{"compound": "VW3", "space_group": "Cmmm", "system": "+0.5% biaxial strain in the (001) plane", "method": "PET-MAD-S 1.6 (machine-learned potential)", "volume [Å³/atom]": 15.5}
{"compound": "ferrous telluride (FeTe)", "space_group": "Fm-3m", "experiment": "FeTe (P63/mmc): volume = 17.67 Å³/atom (diffraction)", "method": "PBEsol", "remark": "not the ground state", "volume [Å³/atom]": 18.9}